Computed values

| Crystal | Space group | Case | Functional | Result | measured |
|---|---|---|---|---|---|
| theta-CuAl2 | I4/mcm | - | OFR2 | E_form -0.15 eV per atom | formation enthalpy = -40.2 kJ/mol (θ) |
| orthorhombic LaFeO3 | Pnma | - | r2SCAN0 | cell volume per atom 12.0 Å^3/atom | volume = 12.11 Å³/atom (diffraction) |
| C15 Rh₂Gd | - | - | r2SCAN0 | E_form -0.84 eV per atom | formation enthalpy = -0.678 eV per atom (give or take 0.017, by direct synthesis calorimetry) |
| tetragonal Au₂Hf | I4/mmm, No. 139 | - | vdW-DF3-opt2 | a 3.545 Å; unit-cell parameter c 8.716 Å | a = 3.527, c = 8.663 Å (MoSi2 type) |
| kyawthuite (bismuth antimonate) | - | - | PBE+D3 | cell volume per atom 13.2 Å^3/atom | volume = 12.86 Å³/atom (293 K, diffraction) |
| BaDy2CuO5 | Pnma | - | revPBE+D3 | E_form -2.70 eV per atom | - |
| magnesium aluminate spinel | Fd3̄m, No. 227 | - | DFT-HSE06 | computed E_gap 7.21 eV | - |
| 211 MAX phase AlTa₂C | - | - | r2SCAN0 | elastic modulus C33 372 GPa; elastic modulus C44 163 GPa; elastic modulus C66 104 GPa | - |
| rock-salt chromium nitride | - | - | r2SCAN+rVV10 | cell volume per atom 8.8 Å^3/atom | volume = 8.92 Å³/atom (diffraction) |
| beryl (Be₃Al₂Si₆O₁₈) | - | - | vdW-DF-cx | polycrystalline shear modulus G 71.7 GPa; isotropic modulus of elasticity E 189 GPa; isotropic transverse contraction ratio 0.318; elastic modulus C11 288 GPa; elastic modulus C12 125 GPa; elastic modulus C13 116 GPa | shear modulus = 78.8 GPa (beryl, single crystal, 298 K), Poisson's ratio = 0.306 (beryl, single crystal, 298 K, sample of density 2.724 g/cm3, Hill average from single-crystal elastic constants, ultrasonic pulse), C11 = 297.1 GPa (beryl), C12 = 128.9 GPa (hexagonal, single crystal, 298 K), C13 = 118.5 GPa (hexagonal, single crystal, 298 K) |
| hexagonal bismuth tellurochloride (BiTeCl) | P6₃mc, No. 186 | - | HSEsol | computed E_gap 1.81 eV | band gap = 0.77 eV (an absorption edge that doping may raise slightly, at 5 K, by infrared transmission, on thin flakes) |
| monoclinic Ta₂K₃AsSe₁₁ | Cc, No. 9 | on the r2SCAN+rVV10 structure | CAM-B3LYP | computed E_gap 4.62 eV | - |
| rock-salt rubidium chloride | - | - | r2SCAN+rVV10 | ε(0) 4.6 | static permittivity = 5 (at 2 MHz) |
| cubic palladium hydride (PdH) | Fm3̄m, No. 225 | - | revTPSS | a 4.081 Å | a = 4.09 Å (powder, 77 K) |
| GdVO4 | I41/amd | - | BLYP | a 7.342 Å; unit-cell parameter c 6.441 Å | a = 7.18, c = 6.3 Å (ZrSiO4 type) |
| indium phosphide (InP) | - | - | revTPSS | bulk modulus 63 GPa | bulk modulus = 72.9 GPa |